Calculated properties

Calculations on HoVO4 in I41/amd with vdW-DF3-opt2 yield a polycrystalline shear modulus G of 53.2 GPa, an isotropic Young's modulus of 142 GPa, an isotropic Poisson's ratio of 0.335, an elastic modulus C11 of 263 GPa, an elastic modulus C12 of 52.1 GPa and an elastic modulus C13 of 88.8 GPa. In experiments on it, the C11 is 246.4 GPa.
Calculations on cubic ferrous disulfide (r2SCAN-optimized structure) with r2SCAN with its own U and V yield a calculated electronic band gap of 2.09 eV.